Computed values

With DFT (PBEsol), we obtain for monoclinic GeSi₂N₄ (space group P2₁/m) ((010) in-plane biaxial strain of -0.5%) an a of 7.709 Å, a lattice constant b of 2.971 Å, a c of 7.734 Å, a density ρ of 3.987 g/cm3, an avg. NN distance rNN of 1.744 Å and a smallest first-neighbour distance of silicon of 1.726 Å.
Calculations on orthorhombic CeSi (cerium monosilicide) (space group Pnma) (ε_[010] = -2%, uniaxial) with DFT (PBE) yield an a of 8.259 Å, a lattice constant b of 3.811 Å, a c of 5.857 Å, a density ρ of 6.060 g/cm3, an avg. NN distance rNN of 2.738 Å and a smallest first-neighbour distance of cerium of 3.024 Å. When CeSi (Pnma) is measured, a = 8.3, b = 3.955, c = 5.952 Å (diffraction, on the paper's own axes). When unstrained CeSi (Pnma) is measured, the density is 5.67 g/cm³ (X-ray density).
Calculations on Ag2S (space group Cmcm) (-0.5% biaxial strain in the (001) plane) with DFT (PBEsol) yield an a of 4.643 Å, a lattice constant b of 6.886 Å, a c of 7.243 Å, a density ρ of 7.107 g/cm3, an avg. NN distance rNN of 2.418 Å and a smallest first-neighbour distance of silver of 2.396 Å. In the lab, unstrained Ag2S (P21/c) shows a density of 7.3 g/cm³ (293 to 298 K).
With DFT (PBE), we obtain for rhombohedral Sb (space group R-3m) an a of 4.377 Å, a c of 11.53 Å, a density ρ of 6.345 g/cm3 and an avg. NN distance rNN of 2.950 Å. As measured, it has a = 4.31, c = 11.25 Å (rhombohedral) and a density of 6691 kg/m³ (293 K).
With DFT (PBE), we obtain for tetragonal lead magnesium selenide (PbMg₄Se₅) (space group I4/mmm) (at 3 gigapascals) an a of 3.996 Å, a c of 27.59 Å, a density ρ of 5.271 g/cm3, an avg. NN distance rNN of 2.689 Å and an average Mg-site bond length (6 nearest neighbors) of 2.788 Å.
Calculations on hexagonal lithium gallium germanide (LiGaGe) (space group P6₃mc) ((0001) in-plane biaxial strain of -1%) with DFT (PBEsol) yield an a of 4.154 Å, a c of 6.796 Å, a density ρ of 4.882 g/cm3, an avg. NN distance rNN of 2.585 Å, a smallest first-neighbour distance of gallium of 2.522 Å and a d_max from Ga to its first coordination shell of 2.753 Å. Experimentally, unstrained LiGaGe (hexagonal, P63mc) has a = 4.17, c = 6.78 Å (X-ray diffraction) and a density of 4.84 g/cm³ (from lattice constants).
Calculations on tetragonal intermetallic MnCoPd₃Ni₃ (space group P4̄m2) (ε_[001] = +1%, uniaxial) with DFT (PBEsol) yield an a of 3.652 Å, a c of 7.473 Å, a density ρ of 10.15 g/cm3, an avg. NN distance rNN of 2.536 Å, a smallest first-neighbour distance of cobalt of 2.511 Å and a d_max from Co to its first coordination shell of 2.582 Å.
Calculations on monoclinic chromium ruthenium phosphide (Cr₃Ru₃P₂) (space group Pm) ((010) in-plane biaxial strain of +1%) with DFT (PBEsol) yield an a of 4.888 Å, a lattice constant b of 2.785 Å, a c of 7.361 Å, a density ρ of 8.635 g/cm3, an avg. NN distance rNN of 2.343 Å and a smallest first-neighbour distance of chromium of 2.279 Å.
Calculations on tetragonal intermetallic Pt₂CuAl (space group P4/mmm) (ε_[110] = +3%, uniaxial) with DFT-LDA yield an a of 3.968 Å, a c of 3.402 Å, a density ρ of 14.90 g/cm3, an avg. NN distance rNN of 2.614 Å, a smallest first-neighbour distance of aluminum of 2.614 Å and a d_max from Al to its first coordination shell of 2.848 Å.
With DFT (PBE), we obtain for rhombohedral gallium aluminum oxide (GaAlO₃) (space group R3̄) (at 4 gigapascals) an a of 4.907 Å, a c of 13.32 Å, a density ρ of 5.191 g/cm3, an avg. NN distance rNN of 1.889 Å, a smallest first-neighbour distance of gallium of 1.925 Å and a d_max from Ga to its first coordination shell of 2.115 Å.
With DFT (PBE), we obtain for YCd4PO4 (space group P4/mmm) (+2.4% biaxial strain in the (001) plane) an a of 4.769 Å, a c of 7.684 Å, a density ρ of 6.019 g/cm3, an avg. NN distance rNN of 2.321 Å, a smallest first-neighbour distance of oxygen of 2.216 Å and a d_max from O to its first coordination shell of 2.386 Å.
With DFT (PBEsol), we obtain for trigonal gallium aluminum phosphide (GaAl₂P₃) (space group P3m1) ((112̄0) in-plane biaxial strain of -1.5%) an a of 3.828 Å, a c of 9.314 Å, a density ρ of 3.006 g/cm3, an avg. NN distance rNN of 2.340 Å, a smallest first-neighbour distance of phosphorus of 2.337 Å and a d_max from P to its first coordination shell of 2.356 Å.
With DFT (PBEsol), we obtain for rhombohedral GeBiTe₂ (space group R3̄m) an a of 4.115 Å, a c of 23.24 Å, a density ρ of 7.848 g/cm3 and an avg. NN distance rNN of 3.005 Å.
Calculations on hexagonal B₂NAs (space group P6̄m2) with rVV10 yield an a of 3.060 Å, a c of 6.876 Å, a density ρ of 3.292 g/cm3 and an avg. NN distance rNN of 1.767 Å.
With DFT (PBEsol), we obtain for rhombohedral AlGa₆P₃As₄ (space group R3m) ((0001) in-plane biaxial strain of +2%) an a of 4.015 Å, a c of 66.93 Å, a density ρ of 4.468 g/cm3, an avg. NN distance rNN of 2.411 Å, a smallest first-neighbour distance of gallium of 2.358 Å and a d_max from Ga to its first coordination shell of 2.458 Å.
Calculations on Pb2ZrSnO6 (space group P4/mmm) with DFT-LDA yield an a of 4.093 Å, a c of 8.102 Å, a density ρ of 8.813 g/cm3, an avg. NN distance rNN of 2.194 Å and a minimum distance from Pb to any other atom of 2.858 Å.
With DFT (PBE), we obtain for tetragonal Cu₃Ca₂Ba₂HgO₈ (space group P4/mmm) ((001) in-plane biaxial strain of +0.5%) an a of 3.922 Å, a c of 16.24 Å, a density ρ of 5.811 g/cm3, an avg. NN distance rNN of 2.140 Å, a smallest first-neighbour distance of mercury of 2.011 Å and a d_max from Hg to its first coordination shell of 2.011 Å. When unstrained Cu3Ca2Ba2HgO8 (P4/mmm) is measured, a = 3.85, c = 15.85 Å.
Calculations on tetragonal BaSrTi₂O₆ (BST50) (space group P4/mmm) ((001) in-plane biaxial strain of +1.5%) with DFT-LDA yield an a of 5.612 Å, a c of 3.868 Å, a density ρ of 5.680 g/cm3, an avg. NN distance rNN of 2.121 Å, a smallest first-neighbour distance of strontium of 2.746 Å and a d_max from Sr to its first coordination shell of 2.806 Å.
Calculations on monoclinic aluminum vanadium nitride (Al₃V₃N₈) (space group Pm) with DFT (PBEsol) yield an a of 7.568 Å, a lattice constant b of 3.156 Å, a c of 7.895 Å, a density ρ of 3.411 g/cm3, an avg. NN distance rNN of 1.806 Å and an angle β between the conventional lattice vectors a and c of 116.8 deg.
With DFT-LDA, we obtain for Hf3Ni2Si3 (space group Cmcm) (+0.5% biaxial strain in the (001) plane) an a of 3.802 Å, a lattice constant b of 9.722 Å, a c of 12.69 Å, a density ρ of 10.44 g/cm3, an avg. NN distance rNN of 2.421 Å and a smallest first-neighbour distance of silicon of 2.250 Å. Experiment gives Hf3Ni2Si3 (Cmcm) a = 3.831, b = 9.862, c = 13.003 Å (diffraction, on the paper's own axes). Experiment gives unstrained Hf3Ni2Si3 (orthorhombic, Cmcm) a density of 9.97 g/cm³ (X-ray density, X-ray diffraction).
With PBE+U, we obtain for cubic europium gold antimonide (EuAu₄Sb₁₂) (space group Im3̄) an a of 9.913 Å.
Calculations on HoMn4Fe2Al6 (space group Immm) with DFT (PBE) yield an a of 5.039 Å, a lattice constant b of 8.548 Å and a c of 8.661 Å.
With PBE+U, we obtain for monoclinic Cr₂FeGe₂O₈ (space group P2₁/c) an a of 5.772 Å, a lattice constant b of 4.998 Å, a c of 10.54 Å and an angle β between the conventional lattice vectors a and c of 92.60 deg.
Calculations on trigonal Al₄In₂N₅Sb (space group P3m1) ((0001) in-plane biaxial strain of +1%) with rev-vdW-DF2 yield an a of 3.238 Å, a c of 19.59 Å, a density ρ of 4.942 g/cm3, an avg. NN distance rNN of 2.035 Å, a smallest first-neighbour distance of antimony of 2.767 Å and a d_max from Sb to its first coordination shell of 2.767 Å.